DFT results

1. ZnSnSSe [P4/mmm]: PET-MAD-S 1.6 (machine-learned potential) formation energy -0.4 eV/atom
2. ReSTe [#187]: PBE+D3(BJ) cell volume per atom 20 Å3/atom; vs measured: ReSTe (F-43m): volume 21.11 Å³/atom (296 K, diffraction)
3. TaMoN2 [#12], uniaxial strain ∥ [010]: -2.4%: PET-MAD-S 1.6 (machine-learned potential) cell volume per atom 10 Å3/atom
4. Mn5NiSnGe [Amm2], -1.5% uniaxial strain along [001], other dimensions held: r2SCAN magnetization M 1.9 Bohr magnetons per atom
5. ordered Mg0.25Zn0.75Se [#156]: PBE formation energy -0.8 eV/atom
6. hexagonal niobium diboride: r2SCAN formation energy -0.7 eV/atom; vs measured: formation enthalpy -180 kJ/mol (give or take 0.016, one of five measurements, from −0.60 to −0.85 eV, at 298 K)
7. ZrSi2O6 [#21], uniaxial strain ∥ [100]: +2%: PBE cell volume per atom 18 Å3/atom
8. palladium silicide [#225]: r2SCAN (remark: without LO-TO splitting) ω_max(Γ) 317 cm⁻¹